Calculated properties

Task: estimate the HSEsol result for Y₂Hf₃N₄ [P3̄m1].
Answer: calculated band gap 0.00 eV

Task: estimate the GGA-PBEsol result for Ag2AuCu5 [Immm].
Answer: calculated band gap 0.00 eV

Task: estimate the MS-PBEl result for Nb₅Ir₇ [Pmm2] (biaxially strained by +2.4% in the (001) plane).
Answer: calculated band gap 0.00 eV

Task: estimate the N12 result for V₅Tl [Cmmm].
Answer: calculated band gap 0.00 eV

Q: What does DFT-LDA give for Nb₅B₆ [Cmmm] (uniaxially strained by +1.5% along [010])?
A: The calculated band gap is 0.00 eV.

Task: estimate the HSEsol result for InAl₄NSb₄ [I4̄] (P = 1 GPa).
Answer: calculated band gap 0.97 eV

Q: What does r2SCAN meta-GGA give for Mg₄CuPdGe₂ [P6̄m2] (uniaxially strained by +2% along [11̄00])?
A: The calculated band gap is 0.00 eV.

Task: estimate the evGW0@r2SCAN result for MgCu2SiSSe3 [P1] (P1 order with 67% unlike pairs).
Answer: calculated band gap 2.12 eV

Q: What does r2SCAN meta-GGA give for MgTi₂TaO₆ [R3] (biaxially strained by +0.8% in the (0001) plane)?
A: The calculated band gap is 0.00 eV.

Task: estimate the r2SCAN meta-GGA result for ordered Ge₀.₈Sn₀.₂S₀.₂Te₀.₈ [R3̄m] (P = 0.5 GPa).
Answer: calculated band gap 0.00 eV

Q: What does HSE06 hybrid DFT give for ordered Ga₀.₂Al₀.₈N [I4/m] (uniaxially strained by -3% along [100])?
A: The calculated band gap is 4.74 eV.

Q: What does PBE0 give for cobalt phosphosulfide (CoPS) [P2₁/c]?
A: The calculated band gap is 2.04 eV.
Experiment gives CoPS (pyrite-type derivative, tetragonal) a band gap of 0.4 eV (298 K).

Q: What does SCAN give for Ca2IrZnC [P4/mmm]?
A: The calculated band gap is 0.00 eV.

Q: What does HSEsol give for SrPbV₂O₈ [P3̄]?
A: The calculated band gap is 3.81 eV.

Task: estimate the HSEsol result for strontium nickel tungstate (Sr₂NiWO₆) [I4/m] (uniaxially strained by +1% along [001]).
Answer: calculated band gap 3.80 eV
Experimentally, unstrained Sr2NiWO6 (I4/m) has a band gap of 3.3 eV (powder, UV-vis diffuse reflectance).

Q: What does HSE06+D3(BJ) give for vanadium disulfide (VS₂) [P6̄m2] (remark: doubtful)?
A: The calculated band gap is 0.70 eV.

Task: estimate the GGA-PBEsol result for LiCa₂AgCl₆ [R3] (P = 2 GPa).
Answer: calculated band gap 3.76 eV

Q: What does HSE06 hybrid DFT give for ScPt2Hg [P4/mmm]?
A: The calculated band gap is 0.00 eV.

Task: estimate the HSE06+D3 result for C8H10 [Pbca] (-1.5% biaxial strain in the (100) plane).
Answer: calculated band gap 6.99 eV

Q: What does WC give for Sc₂InS [R3̄m] (uniaxially strained by +1.5% along [11̄00])?
A: The calculated band gap is 0.00 eV.

Q: What does HSEsol give for FeNi₂Ga [P4/mmm]?
A: The calculated band gap is 0.00 eV.

Task: estimate the r2SCAN+D3(BJ)+SOC result for A15 V₃Pd (uniaxially strained by +1.5% along [111]).
Answer: calculated band gap 0.00 eV
As measured, unstrained V3Pd (A15, Pm-3n) has a band gap of 0 eV (a metal, no gap).

Q: What does GGA-PBEsol give for Ga₂B₄AsSb₅ [Pmm2]?
A: The calculated band gap is 0.00 eV.

Task: estimate the DD-r2SCANH result for magnesium sulphide (MgS) [P6₃mc] (P63mc before relaxation).
Answer: calculated band gap 5.71 eV

Task: estimate the r2SCAN+D4 result for BaAuAlH₆ [F4̄3m].
Answer: calculated band gap 0.00 eV

Q: What does optB88-vdW give for ZrSe3 [Cmcm] (-3% biaxial strain in the (010) plane)?
A: The calculated band gap is 0.00 eV.
Experimentally, unstrained ZrSe3 (ZrSe3 type, P21/m) has an optical gap of 1.25 eV.

Task: estimate the HSEsol result for AlGaO₃ [R3c].
Answer: calculated band gap 6.05 eV
In the lab, AlGaO3 (alloy, R-3c) shows a band gap of 6.45 eV (film, XPS energy-loss onset).

Task: estimate the r2SCAN meta-GGA result for nickel monosilicide (NiSi) [Pmmn] (under +1.2% shear between [100] and [001]).
Answer: calculated band gap 0.00 eV
When unstrained NiSi (Pnma) is measured, the band gap is 0 eV (metallic, no gap).

Task: estimate the r2SCAN meta-GGA result for ordered MgHfPt₂Sb₀.₅As₁.₅ [C2] (biaxially strained by -1.6% in the (001) plane).
Answer: calculated band gap 0.00 eV

Task: estimate the HSE06 hybrid DFT result for ScNi₂Ga [Cmcm].
Answer: calculated band gap 0.00 eV

Task: estimate the HSE06 hybrid DFT result for Ti₈NiCd₃ [P4/mmm].
Answer: calculated band gap 0.00 eV

Q: What does HSE06 hybrid DFT give for ordered Cd₀.₂₅Hg₀.₅Zn₀.₂₅Te [I4̄] (biaxially strained by -1.6% in the (001) plane)?
A: The calculated band gap is 0.80 eV.